Simulation summary

crystal  symmetry  method  result  lab value
In$_3$P$_2$As  Imm2  PBEsol  shear modulus (Hill average) 30.34 GPa; Young's modulus (Hill average) 78.42 GPa; Poisson's ratio (Hill average) 0.292; Vickers hardness (empirical estimate) 4.581 GPa; longitudinal speed of sound in a polycrystal 4.517 km/s  -
RhCo4Ag  P-6  MACE-MPA-0 (machine-learned potential)  shear modulus (Hill average) 58.68 GPa; Young's modulus (Hill average) 156.1 GPa; elastic constant C11 228.2 GPa; elastic constant C12 116.3 GPa; elastic constant C13 102.5 GPa; elastic constant C33 282.7 GPa  -
Co3O4  Fd-3m  PBEsol  shear modulus (Hill average) 82.28 GPa; Young's modulus (Hill average) 221.2 GPa; largest spin moment on one atom 2.007 μB; Poisson's ratio (Hill average) 0.344; longitudinal speed of sound in a polycrystal 7.405 km/s  shear modulus 83.7 GPa (polycrystal, 295 K, resonant ultrasound spectroscopy), Young's modulus 219 GPa (polycrystal, 295 K, resonant ultrasound spectroscopy), ordered moment 3.25 μB (for Co, 4.2 K, Co2+ site), Poisson's ratio 0.308 (polycrystal, 295 K, resonant ultrasound spectroscopy)
monoclinic hafnium oxide  -  PBEsol  shear modulus (Hill average) 100.5 GPa; Young's modulus (Hill average) 257.7 GPa; Poisson's ratio (Hill average) 0.281; longitudinal speed of sound in a polycrystal 5.693 km/s; transverse speed of sound in a polycrystal 3.140 km/s  shear modulus 109.2 GPa (powder, sonic resonance at room temperature), Young's modulus 240 GPa (monoclinic, 298 K); HfO2 (phase not stated): Poisson's ratio 0.2